DFT results

[MS2] fluorite-type PtAl2 (Fm-3m): volume = 17.1 Å³ per atom [experiment: volume 17.20 Å³/atom (diffraction)]
[GGA-PBE] HfMn (P-6m2): volume = 17.9 Å³ per atom
[GGA-PBE] CoPd intermetallic (P6̄m2, No. 187): net moment = 1.14 μB per atom [experiment: CoPd (alloy, Fm-3m): saturation moment per atom 1.165 μB (magnetic induction)]
[GGA-PBE] VOBr, nanosheet: work function = 5.02 eV
[GGA-PBE] ScBN₂ (Cm, No. 8): density of states within about 0.4 eV of the Fermi level = 0.107 states/eV per atom
[GGA-PBE] InNi₂BiSb₂ (indium nickel bismuth antimonide) (R3m, No. 160) (remark: doubtful): density of states within about 0.2 eV of the Fermi level = 0.507 states/eV per atom
[GGA-PBEsol] NaLaHf2O6 (I-42m) (remark: doubtful): mean electron mass = 1.19 electron masses
[r²SCAN] Sr₂ScNbO₆ (strontium scandium niobium oxide) (P4/mmm, No. 123): energy of formation = -3.39 eV per atom
[GGA-PBEsol] Ba₂ZrTiO₆ (barium zirconium titanium oxide) (Fm3̄m, No. 225): energy of formation = -3.29 eV per atom
[GGA-PBEsol] Na₂CaZrO₄ (sodium calcium zirconium oxide) (P1̄, No. 2) (remark: doubtful): hole mass (harmonic mean over directions) = 1.408 m_e
[r²SCAN+rVV10] YGaInN₃ (yttrium gallium indium nitride) (P3m1, No. 156): mean electron mass = 0.17 electron masses
[GGA-PBEsol] Mg₂SnCdO₄ (magnesium tin cadmium oxide) (I4mm, No. 107) (remark: doubtful): hole mass (harmonic mean over directions) = 1.915 m_e
[LDA] TaNbVN₃ (tantalum niobium vanadium nitride) (P3m1, No. 156): density of states within about 0.2 eV of the Fermi level = 0.127 states/eV per atom
[GGA-PBE] Fe₅CoPtNi intermetallic (P4/mmm, No. 123): net moment = 1.92 μB per atom
[GGA-PBEsol] SnSi3O8 (Immm): lattice constant a = 5.661 Å, lattice constant b = 6.058 Å, lattice constant c = 6.256 Å, density = 5.123 g/cm³, mean distance to the nearest neighbour = 1.804 Å, shortest distance from Si to its first shell of neighbours = 1.761 Å
[GGA-PBEsol] Ba3HfTi2O9 (P4/mmm): energy of formation = -3.28 eV per atom
[LDA] GaAl3B4N8 (Pmm2): theoretical band gap = 2.36 eV
[GGA-PBEsol] Hf2ZrGeO8 (P2/m), -1.5% biaxial strain in the (001) plane: hole mass (harmonic mean over directions) = 1.997 m_e, energy relative to the unstrained cell = 5.187 meV/atom, mean in-plane stress, positive in tension = -4.531 GPa
[GGA-PBE] kappa-AlCo₃C (Pm3̄m, No. 221), in the unit cell of Co₃ZnC: bulk modulus = 222 GPa
[LAK] Nb₂C (niobium carbide) (P3̄m1, No. 164): density of states within about 0.2 eV of the Fermi level = 0.283 states/eV per atom, mean Fermi velocity = 3.675 10⁵ m/s
[AM05] TaMn₃Zn₄ intermetallic (Cmmm, No. 65): net moment = 0.99 μB per atom
[PET-OMat-S+D3(BJ) (machine-learned potential)] Bi2Te3, sheet, +1% biaxial strain in its plane (remark: without LO-TO splitting): top optical phonon = 143 cm⁻¹
[r²SCAN] beta-NiMn (remark: not the ground state): net moment = 0.03 μB per atom
[revPBE] PbSrTi₂O₆ (lead strontium titanium oxide) (P4/mmm, No. 123), pressure: 5 GPa (remark: doubtful): mean electron mass = 0.63 electron masses
[GGA-PBE] HfTi₃O₈ (hafnium titanium oxide) (P2, No. 3): lattice constant a = 4.671 Å, lattice constant b = 5.630 Å, lattice constant c = 5.009 Å, density = 5.674 g/cm³, mean distance to the nearest neighbour = 1.905 Å, β of the conventional cell = 90.72 °
[PBE+D3(BJ)] MgZnO₂ (magnesium zinc oxide) (Cm, No. 8), Cm atomic arrangement with 44% mixed pairs (remark: doubtful: it includes the strain energy of another functional's geometry): energy relative to the Cm order with 56% unlike pairs = 1.131 meV/atom
[rVV10] ScGe₂GaS₅ (P3m1, No. 156): density = 3.749 g/cm³, mean distance to the nearest neighbour = 2.583 Å, lattice constant a = 3.764 Å, lattice constant c = 15.17 Å, mean distance from the S site to its first shell of neighbours = 2.628 Å
[GGA-PBEsol] BaPbSn2O6 (Amm2): theoretical smallest direct gap = 1.339 eV
[r²SCAN] galena (PbS) (Fm3̄m, No. 225), initial space group R3m: shear modulus (Hill average) = 33.52 GPa, Young's modulus (Hill average) = 84.91 GPa, elastic constant C11 = 146.3 GPa, elastic constant C12 = 17.77 GPa, elastic constant C44 = 21.00 GPa [experiment: shear modulus 31.9 GPa (galena, 298 K, Voigt-Reuss-Hill average), Young's modulus 70.4 GPa (ultrasonic pulse echo), C11 127 GPa (rock salt, 300 K), C12 29.8 GPa (300 K), C44 23 GPa (300 K)]
[revPBE] WS₂ (tungsten sulfide), nanosheet: electron affinity = 3.87 eV
[r²SCAN] ZrVCN (P3m1, No. 156), in the unit cell of VNbCN: density of states within about 0.2 eV of the Fermi level = 0.720 states/eV per atom, mean Fermi velocity = 2.552 10⁵ m/s
[r²SCAN] In₄BSc₃N₈ (P3m1, No. 156): mean electron mass = 0.19 electron masses